{"compound": "CdLaAu2Zn2", "space_group": "P-3m1", "method": "DFT (PBEsol)", "remark": "doubtful: it relaxed to a cell whose proportions differ from the given one's by over 8%", "cell volume per atom [A^3/atom]": 20.1}
{"compound": "tetragonal CuNi6Fe", "space_group": "No. 123", "method": "DFT-LDA", "remark": "without LO-TO splitting", "highest-frequency Γ mode without LO–TO splitting [cm^-1]": 308}
{"compound": "rhombohedral Ga7N2P2Sb3", "space_group": "No. 160", "method": "PET-OMat-S (machine-learned potential)", "remark": "without LO-TO splitting", "highest-frequency Γ mode without LO–TO splitting [cm^-1]": 562}
{"compound": "hexagonal Fe3Mn", "space_group": "No. 194", "method": "OFR2", "net magnetic moment μ [μB per atom]": 0.00}
{"compound": "cubic Pd3EuB", "space_group": "No. 221", "method": "PBEsol+U", "net magnetic moment μ [μB per atom]": 1.41}
{"compound": "orthorhombic Pt3Pd3V2", "space_group": "No. 69", "method": "optB88-vdW", "D(E) averaged from about 0.2 eV below to about 0.2 eV above EF [states/eV per atom]": 1.140, "spin polarization near EF [%]": 79.82, "highest spin moment of any atom [Bohr magnetons]": 1.345}
{"compound": "Zr3O", "space_group": "P6322", "method": "SevenNet-0 (machine-learned potential)", "cell volume per atom [A^3/atom]": 18.3, "expt.": "Zr3O (R-3c): volume = 17.83 Å³/atom (diffraction)"}
{"compound": "monoclinic Pd3Au4Mn2", "space_group": "No. 12", "system": "same cell size and shape as Mn2Au4Cu3", "method": "HSE06 hybrid DFT", "net magnetic moment μ [μB per atom]": 1.03}